{"compound": "CoMn7", "space_group": "Cmmm", "method": "GGA-PBE", "net moment [μB/atom]": 1.18}
{"compound": "Sn4Mn4O13", "space_group": "F-43m", "method": "r²SCAN", "net moment [μB/atom]": 0.48}
{"compound": "Fe3Pd3CoMn", "space_group": "P-4m2", "method": "LDA", "net moment [μB/atom]": 1.78}
{"compound": "GaRu3", "space_group": "Fm-3m", "method": "LDA", "net moment [μB/atom]": 0.25}
{"compound": "PbFe4Si3", "space_group": "R3", "method": "GGA-PBEsol", "net moment [μB/atom]": 0.51}
{"compound": "NiCoFe3", "space_group": "R3m", "method": "revTPSS", "net moment [μB/atom]": 1.96}
{"compound": "Hg2Mn2N", "space_group": "Cmmm", "system": "on the lattice of Mg2Mn2N", "method": "GGA-PBE", "net moment [μB/atom]": 0.00}
{"compound": "Fe4Co3Pt", "space_group": "P4/mmm", "system": "on the lattice of Fe4Co3Ni", "method": "GGA-PBEsol", "net moment [μB/atom]": 2.11}
{"compound": "Co8MoNb2Ta", "space_group": "R3m", "system": "biaxial ε∥ = +2%, (0001) plane", "method": "RPBE", "net moment [μB/atom]": 0.22}
{"compound": "TiNiLi2S4", "space_group": "P2/m", "system": "+2% [001] uniaxial strain", "method": "GGA-PBEsol", "net moment [μB/atom]": 0.04}
{"compound": "Mn4NiZn5", "space_group": "Cmmm", "system": "+3% biaxial strain in the (001) plane, other dimensions held", "method": "GGA-PBEsol", "net moment [μB/atom]": 1.19}
{"compound": "ZnSbCoO4", "space_group": "P4322", "method": "r²SCAN", "net moment [μB/atom]": 0.39}
{"compound": "Mn2STe", "space_group": "P3m1", "method": "PW91", "remark": "not the ground state", "net moment [μB/atom]": 2.39}
{"compound": "Ni9YMg2", "space_group": "R-3m", "method": "GGA-PBE", "net moment [μB/atom]": 0.00}
{"compound": "CdI2-type iron(II) chloride", "method": "PW91", "net moment [μB/atom]": 1.33, "expt.": "FeCl2 (R-3m): saturation moment per atom = 1.467 μB (single crystal, in a saturating field, 4.2 K, saturation magnetisation above the metamagnetic transition)"}
{"compound": "PtNi", "space_group": "R-3m", "method": "GGA-PBEsol", "net moment [μB/atom]": 0.49, "expt.": "Ni0.5Pt0.5 (alloy, Fm-3m): saturation moment per atom = 0.22 μB (average moment per atom)"}
{"compound": "Mn2Th", "space_group": "P63/mmc", "system": "AFM, alternating (11-20) planes", "method": "AM05", "net moment [μB/atom]": 0.06}
{"compound": "potassium hexachloromolybdate(III)", "space_group": "Fm-3m", "method": "GGA-PBE", "net moment [μB/atom]": 0.30}
{"compound": "SnCoCuPd", "space_group": "Pmm2", "method": "GGA-PBEsol", "net moment [μB/atom]": 0.24}
{"compound": "VSc2C4", "space_group": "Ibam", "method": "GGA-PBE", "net moment [μB/atom]": 0.06}
{"compound": "Ni6PtCo3Fe2", "space_group": "Pm", "system": "biaxial ε∥ = -1%, (010) plane", "method": "optB88-vdW", "net moment [μB/atom]": 1.17}
{"compound": "CoMn3O7", "space_group": "R-3", "method": "PBE+U", "net moment [μB/atom]": 0.55}
{"compound": "BaYMn2O5", "space_group": "P4/mmm", "system": "spins alternating (001) planes", "method": "GGA-PBEsol", "net moment [μB/atom]": 0.00, "expt.": "BaYMn2O5 (P4/nmm): saturation moment per atom = 0.1056 μB (powder, magnetization)"}
{"compound": "NiCoFe2B4", "space_group": "Pm", "method": "r²SCAN", "net moment [μB/atom]": 0.19}